HSE06 hybrid DFT predicts that K2TiO3 (potassium metatitanate) in Cmcm has an average volume per atom of 16 Å3/atom. r2SCAN+rVV10 gives LuKCs2I6 in Fm-3m an average volume per atom of 48 Å3/atom. r2SCAN meta-GGA predicts that half-Heusler AlLiSi has an average volume per atom of 17 Å3/atom. Experiment gives it a volume of 17.38 Å³/atom (diffraction). r2SCAN meta-GGA gives antifluorite lithium oxide an average volume per atom of 8 Å3/atom. Measurements on Li2O (Fm-3m) find a volume of 8.22 Å³/atom (diffraction). r2SCAN meta-GGA predicts that LiKS in P4/nmm has an average volume per atom of 22 Å3/atom. r2SCAN meta-GGA predicts that ZnRh2B2 in I4/mmm has an average volume per atom of 11 Å3/atom. r2SCAN meta-GGA predicts that antiperovskite AlCe3N has an average volume per atom of 24 Å3/atom. r2SCAN meta-GGA gives CaWO4 in I41/a an average volume per atom of 13 Å3/atom. Experimentally, it has a volume of 13.02 Å³/atom (298 K, diffraction). r2SCAN meta-GGA gives InTi3N in Pm-3m an average volume per atom of 15 Å3/atom. r2SCAN meta-GGA predicts that PtErSi in Pnma has an average volume per atom of 18 Å3/atom. r2SCAN meta-GGA gives Re3Ni in P63/mmc an average volume per atom of 14 Å3/atom. r2SCAN meta-GGA gives AgZr2H2 in I4/mmm an average volume per atom of 14 Å3/atom. r2SCAN meta-GGA predicts that Cr3Si-type AlMo3 has an average volume per atom of 15 Å3/atom.